{"compound": "antiperovskite Fe3RhN", "space_group": "Pm-3m", "experiment": "net moment = 1.66 μB/atom (from the saturation magnetisation)", "method": "r2SCAN", "maximum on-site magnetic moment [μB]": 2.74, "μ_0M_s [T]": 1.98, "absolute value of the spin polarization at EF [%]": 78, "E(lowest non-FM order) − E(FM) [meV per magnetic atom]": 116}
{"compound": "Mo2MgLa4O12", "space_group": "P-1, triclinic", "method": "r²SCAN+U", "maximum on-site magnetic moment [μB]": 0.50, "μ_0M_s [T]": 0.00, "E(lowest non-FM order) − E(FM) [meV per magnetic atom]": -2}
{"compound": "CaLaFeWO6", "space_group": "P1", "method": "r²SCAN+U", "maximum on-site magnetic moment [μB]": 3.42, "μ_0M_s [T]": 0.00, "E(lowest non-FM order) − E(FM) [meV per magnetic atom]": -30}
{"compound": "TaCd8Hg3Se12", "space_group": "P1, triclinic", "method": "r²SCAN+rVV10", "maximum on-site magnetic moment [μB]": 0.96, "μ_0M_s [T]": 0.00, "absolute value of the spin polarization at EF [%]": 0.00, "E(lowest non-FM order) − E(FM) [meV per magnetic atom]": -5}
{"compound": "Mg15CrS16", "space_group": "I4/mmm", "method": "r²SCANh", "remark": "the magnetic order is undecided", "maximum on-site magnetic moment [μB]": 3.51, "μ_0M_s [T]": 0.08, "E(lowest non-FM order) − E(FM) [meV per magnetic atom]": -1}
{"compound": "Sc2Fe3Ir", "space_group": "P63/mmc", "method": "r2SCAN", "maximum on-site magnetic moment [μB]": 2.70, "μ_0M_s [T]": 0.82, "absolute value of the spin polarization at EF [%]": 10, "E(lowest non-FM order) − E(FM) [meV per magnetic atom]": 52}
{"compound": "VHf4O8", "space_group": "C2/m, monoclinic", "method": "r²SCAN+U+rVV10", "remark": "the magnetic order is undecided", "maximum on-site magnetic moment [μB]": 2.04, "μ_0M_s [T]": 0.17, "absolute value of the spin polarization at EF [%]": 16, "E(lowest non-FM order) − E(FM) [meV per magnetic atom]": 2}
{"compound": "BiNi6Y12", "space_group": "Im-3, cubic", "method": "r2SCAN", "remark": "the magnetic order is undecided", "maximum on-site magnetic moment [μB]": 0.06, "μ_0M_s [T]": 0.03, "absolute value of the spin polarization at EF [%]": 20}
{"compound": "Zn3Fe2", "space_group": "I4/mmm, tetragonal", "method": "r2SCAN", "maximum on-site magnetic moment [μB]": 2.75, "μ_0M_s [T]": 0.94, "absolute value of the spin polarization at EF [%]": 42, "E(lowest non-FM order) − E(FM) [meV per magnetic atom]": 21}
{"compound": "Zn5Mn2", "space_group": "C2/c, monoclinic", "method": "r2SCAN", "maximum on-site magnetic moment [μB]": 3.73, "μ_0M_s [T]": 0.00, "absolute value of the spin polarization at EF [%]": 0.00, "E(lowest non-FM order) − E(FM) [meV per magnetic atom]": -33}
{"compound": "Mo7RhSe16", "space_group": "P1, triclinic", "method": "r²SCAN+rVV10", "remark": "the magnetic order is undecided", "maximum on-site magnetic moment [μB]": 0.32, "μ_0M_s [T]": 0.02, "E(lowest non-FM order) − E(FM) [meV per magnetic atom]": 0.0}
{"compound": "CrMg15Si8O32", "space_group": "C2/m, monoclinic", "method": "r²SCAN0", "remark": "the magnetic order is undecided", "maximum on-site magnetic moment [μB]": 3.17, "μ_0M_s [T]": 0.09}
{"compound": "Co3Fe13", "space_group": "Pm-3m, cubic", "method": "r2SCAN", "maximum on-site magnetic moment [μB]": 2.83, "μ_0M_s [T]": 2.51, "absolute value of the spin polarization at EF [%]": 44, "E(lowest non-FM order) − E(FM) [meV per magnetic atom]": 86}
{"compound": "Sn4Cu4La7SrO24", "space_group": "Pm, monoclinic", "method": "r2SCAN", "maximum on-site magnetic moment [μB]": 0.58, "μ_0M_s [T]": 0.00, "absolute value of the spin polarization at EF [%]": 0.00, "E(lowest non-FM order) − E(FM) [meV per magnetic atom]": -40}
{"compound": "CdCuF4", "space_group": "I4/mcm, tetragonal", "method": "r²SCAN+U+rVV10", "maximum on-site magnetic moment [μB]": 0.79, "μ_0M_s [T]": 0.00, "E(lowest non-FM order) − E(FM) [meV per magnetic atom]": -1}
{"compound": "V8O15", "space_group": "P-1, triclinic", "method": "r²SCAN+U", "maximum on-site magnetic moment [μB]": 1.35, "μ_0M_s [T]": 0.50, "absolute value of the spin polarization at EF [%]": 100, "E(lowest non-FM order) − E(FM) [meV per magnetic atom]": 7}
{"compound": "NiY15Se16S16", "space_group": "P1, triclinic", "method": "r2SCAN", "remark": "the magnetic order is undecided", "maximum on-site magnetic moment [μB]": 0.96, "μ_0M_s [T]": 0.01, "E(lowest non-FM order) − E(FM) [meV per magnetic atom]": 0.0}
{"compound": "Ca5Ge2Bi", "space_group": "I4/mcm, tetragonal", "method": "r²SCAN+rVV10", "remark": "the magnetic order is undecided", "maximum on-site magnetic moment [μB]": 0.06, "μ_0M_s [T]": 0.05, "absolute value of the spin polarization at EF [%]": 31}
{"compound": "GaZr7Mo8O32", "space_group": "C2", "method": "r²SCAN+U", "maximum on-site magnetic moment [μB]": 1.23, "μ_0M_s [T]": 0.35, "E(lowest non-FM order) − E(FM) [meV per magnetic atom]": 4}
{"compound": "double perovskite MnNiSm2O6", "experiment": "saturation moment per atom = 0.505 μB (polycrystal, magnetisation at 5 K and 5 T)", "method": "r2SCAN", "remark": "4f moments left out", "maximum on-site magnetic moment [μB]": 2.62, "μ_0M_s [T]": 0.52, "E(lowest non-FM order) − E(FM) [meV per magnetic atom]": 5}
{"compound": "MoZn7Mg24Te32", "space_group": "P-42m, tetragonal", "method": "r²SCAN+rVV10", "remark": "the magnetic order is undecided", "maximum on-site magnetic moment [μB]": 2.80, "μ_0M_s [T]": 0.02, "E(lowest non-FM order) − E(FM) [meV per magnetic atom]": 0.0}
{"compound": "CoLiAsO4", "space_group": "Pnma, orthorhombic", "method": "r²SCAN+U", "maximum on-site magnetic moment [μB]": 2.61, "μ_0M_s [T]": 0.00, "E(lowest non-FM order) − E(FM) [meV per magnetic atom]": -13}
{"compound": "VCa5O6", "space_group": "C2/m, monoclinic", "method": "r²SCAN+U", "maximum on-site magnetic moment [μB]": 2.30, "μ_0M_s [T]": 0.00, "E(lowest non-FM order) − E(FM) [meV per magnetic atom]": -6}
{"compound": "Mo2ScO6", "space_group": "P-1, triclinic", "method": "r²SCAN+U+rVV10", "maximum on-site magnetic moment [μB]": 1.02, "μ_0M_s [T]": 0.00, "E(lowest non-FM order) − E(FM) [meV per magnetic atom]": -2}